DFT results

ordered KTa₀.₇₅Nb₀.₂₅O₃ [Im-3m], (111) biaxial strain, ε∥ = +2%, ε⊥ = 0 by r2SCAN → calculated band-gap energy 2.23 eV
UAs2 [P4/nmm] by HISS → calculated band-gap energy 0.00 eV [expt.: band gap = 0 eV (a metal, no gap)]
La2PtAs2 [P63/mmc] by N12 → calculated band-gap energy 0.00 eV
MgSnSe₂ [C2/m] by B1WC → calculated band-gap energy 0.73 eV
anatase TiO₂, applied [001]–[100] shear of +1.12% by mBEEF → calculated band-gap energy 2.62 eV [expt.: unstrained TiO2 (anatase, I41/amd): band gap = 3.2 eV (bulk)]
Mo₂Si [P-31m] by LAK → calculated band-gap energy 0.00 eV
Pb3GeO [Pm-3m], on the lattice of Pb3SiO by PBEsol → calculated band-gap energy 0.00 eV
C15 CaNi2 [Fd-3m] by r2SCAN → calculated band-gap energy 0.00 eV [expt.: band gap = 0 eV (a metal, no gap)]
Mg₂SiO₄ [P-3m1], -2.25% uniaxial strain parallel to [1-100] by HSE06 → calculated band-gap energy 6.69 eV [expt.: unstrained Mg2SiO4 (forsterite, Pnma): band gap = 7.8 eV]
ordered TiFeCoAl₀.₅Ga₀.₅ [P-4m2], keeping the Ti₂Fe₂Ir₂AlGa lattice by r2SCAN → calculated band-gap energy 0.21 eV
NbRuFeIn [F-43m], +3% biaxial strain parallel to (001) by HSE06 (remark: doubtful) → calculated band-gap energy 0.87 eV
Mg2ZnS2Se [Cmc21] by r2SCAN → calculated band-gap energy 3.39 eV
NaLaIn₂I₆ [R3], -3% uniaxial strain parallel to [0001] by PBEsol → calculated band-gap energy 2.35 eV
TiMn4Al [F-43m] by r2SCAN → calculated band-gap energy 0.00 eV
GaSeBr₇ [Pc] by PBEsol0 → calculated band-gap energy 3.80 eV
AgAlTe₂ [Fdd2] by HSE06 → calculated band-gap energy 2.06 eV [expt.: AgAlTe2 (chalcopyrite, I-42d): band gap = 2.27 eV (direct)]